When Cs2MnCl6 (space group Fm-3m) is calculated with HSE03, the calculated band gap is 1.95 eV.
As measured, Au3Cd (P4/mmm) at ambient pressure has a volume of 17.46 Å³/atom (diffraction). We ran vdW-DF-C09 on Au3Cd (space group Pm-3m) (at 6 GPa) and found that its volume is 17.1 Å³ per atom.
When RbSrLaTeO₆ (space group F4̄3m) (under 3 GPa) is calculated with PET-OMat-S (machine-learned potential), the volume is 15.6 Å³ per atom.
In experiments on unstrained Cu3Sn (Pmmn), the volume is 14.05 Å³/atom (diffraction). When Cu3Ti-type Cu₃Sn (biaxially strained by +2.4% in the (001) plane) is calculated with DFT (PBE), the volume is 14.9 Å³ per atom.